At the DFT (PBEsol) level, TiSiGe in P2/c, monoclinic shows a lattice constant a of 6.007 Å, a lattice constant b of 4.873 Å and a lattice constant c of 6.001 Å. At the PBE+D3(BJ) level, NbWSe4 in Cm, monoclinic shows a lattice constant a of 12.60 Å, a lattice constant b of 3.357 Å, a lattice constant c of 5.815 Å, a density of 8.103 g/cm³, a mean distance to the nearest neighbour of 2.545 Å and a β of the conventional cell of 98.95 °. At the DFT (PBE) level, δ-TiH2 in Fm-3m shows a lattice constant a of 4.422 Å. Experimentally, it has a = 4.454 Å (high-temperature form, above 37 C). At the DFT (PBEsol) level, Sr on the K site (Sr_K) (site 3 of 3) in K5Cl3Br2 in R-3m, rhombohedral (20% Sr substitution) shows a lattice constant a of 4.362 Å, a lattice constant c of 58.21 Å, a mean distance from the doped site to its 6 nearest neighbours of 3.244 Å and a change in volume per atom of -1.025 %. According to DFT (PBEsol), Ti on the Al site (Ti_Al) in InGaAl2O6 in P-3m1, trigonal (substitution level 1/8) has a lattice constant a of 3.187 Å, a lattice constant c of 11.88 Å, a mean distance from the doped site to its 5 nearest neighbours of 1.926 Å and a change in volume per atom of 1.854 %. According to r2SCAN+D3(BJ), Zr2SSe3 in Cm, monoclinic has a lattice constant a of 13.84 Å, a lattice constant b of 3.761 Å and a lattice constant c of 6.499 Å. According to r2SCAN meta-GGA, eta-AuSn4 in Ccce has a lattice constant a of 6.492 Å, a lattice constant b of 12.04 Å, a lattice constant c of 6.536 Å, a density of 8.737 g/cm³, a mean distance to the nearest neighbour of 2.892 Å and a shortest distance between two atoms of 2.892 Å. Measurements on AuSn4 (Ccce) find a = 6.547, b = 11.757, c = 6.496 Å (X-ray diffraction, on the paper's own axes). Measurements on AuSn4 (η, PtSn4 type, Aea2) find a density of 9.2 g/cm³. According to DFT-LDA, N on the O site (N_O) (4-fold site) in hexagonal gadolinium sesquioxide in P-3m1, trigonal (5.56% N substitution) has a lattice constant a of 3.686 Å, a lattice constant c of 5.730 Å, a mean distance from the doped site to its 4 nearest neighbours of 2.240 Å and a change in volume per atom of 0.051 %. At the PBE+D3(BJ) level, Br on the I site (Br_I) (site 1 of 2) in beta-bismuth(I) iodide (substitution level 1/12) shows a lattice constant a of 14.56 Å, a lattice constant b of 4.342 Å, a lattice constant c of 10.55 Å, a mean distance from the doped site to its 2 nearest neighbours of 2.943 Å and a change in volume per atom of -0.739 %. At the DFT (PBE) level, Sn on the Ge site (Sn_Ge) in NaAlGe in P4/nmm, tetragonal (substitution level 1/8) shows a lattice constant a of 4.218 Å, a lattice constant c of 7.519 Å, a mean distance from the doped site to its 4 nearest neighbours of 2.807 Å and a change in volume per atom of 2.295 %. At the DFT (PBEsol) level, Pt on the Ni site (Pt_Ni) in CoNi2Si6 in P-3m1, trigonal (substitution level 1/8) shows a lattice constant a of 3.791 Å, a lattice constant c of 9.396 Å, a mean distance from the doped site to its 8 nearest neighbours of 2.449 Å and a change in volume per atom of 2.129 %. According to r2SCAN meta-GGA, Se on the Sb site (Se_Sb) in Al4As3Sb in Pmm2, orthorhombic (substitution level 1/4) has a lattice constant a of 4.061 Å, a lattice constant b of 8.138 Å, a lattice constant c of 5.808 Å, a mean distance from the doped site to its 4 nearest neighbours of 2.559 Å and a change in volume per atom of -1.696 %. At the rev-vdW-DF2 level, Fe on the W site (Fe_W) in WMoTe4 in P-6m2, hexagonal (substitution level 1/4) shows a lattice constant a of 3.546 Å, a lattice constant c of 13.99 Å, a mean distance from the doped site to its 6 nearest neighbours of 2.656 Å and a change in volume per atom of -0.024 %. At the DFT (PBEsol) level, C on the N site (C_N) (site 5 of 8) in InAl7N8 in P3m1, trigonal (12.5% C substitution) shows a lattice constant a of 3.158 Å, a lattice constant c of 20.73 Å, a mean distance from the doped site to its 3 nearest neighbours of 1.984 Å and a change in volume per atom of 1.315 %. At the DFT (PBE) level, Ti substituting for Ta in TaNbN2 in Pmc21 (12.5% Ti) shows a lattice constant a of 3.215 Å, a lattice constant b of 5.696 Å, a lattice constant c of 5.675 Å, a mean distance from the doped site to its 4 nearest neighbours of 2.070 Å and a change in volume per atom of -0.238 %. According to DFT (PBE), Pb on the Ag site (Pb_Ag) (next to 2 Br and 4 Cl) in Ag2ClBr in Imma, orthorhombic (substitution level 1/16) has a lattice constant a of 8.192 Å, a lattice constant b of 11.58 Å, a lattice constant c of 8.172 Å, a mean distance from the doped site to its 6 nearest neighbours of 2.961 Å and a change in volume per atom of 3.165 %.